cesium yttrium telluride CsYTe2 [R3m] by PET-OMat-S (machine-learned potential) → atomic volume 40.2 Å^3/atom
manganese aluminum fluoride MnAlF5 [Immm] by r2SCAN meta-GGA → atomic volume 12.2 Å^3/atom [experiment: MnAlF5 (Cmcm): volume = 12.03 Å³/atom (diffraction)]
PbSi4C [Imm2], -3.6% uniaxial strain along [010] by mBEEF → atomic volume 18.6 Å^3/atom
ordered SrMgSi0.5Ge0.5 [P4mm], -1.5% uniaxial strain along [110] by HSE06 hybrid DFT → atomic volume 25.8 Å^3/atom
RuO4 [C2/c], at 6 GPa by rVV10 → atomic volume 12.4 Å^3/atom
ordered Sc0.5In0.25Al0.25N [C2/m] by DFT (PBEsol) → atomic volume 10.8 Å^3/atom
fct CoPt, -2% uniaxial strain along [001] by revTPSS → atomic volume 12.9 Å^3/atom [experiment: unstrained CoPt (P4/mmm): volume = 13.34 Å³/atom (diffraction)]
CdHg2ZnTe4 [Cm] by DFT (PBEsol) → atomic volume 32.6 Å^3/atom
chalcopyrite copper indium ditelluride by HSE06 hybrid DFT → atomic volume 30.6 Å^3/atom [experiment: volume = 29.33 Å³/atom (diffraction)]
KInI2 [R3m] by SevenNet-l3i5 (machine-learned potential) → atomic volume 45.7 Å^3/atom
Mo-Cr compound MoCr7 [I4/mmm] by HSE06 hybrid DFT → atomic volume 11.7 Å^3/atom
TiMoNi2Zn2 [P-3m1] by SevenNet-0 (machine-learned potential) → atomic volume 13.4 Å^3/atom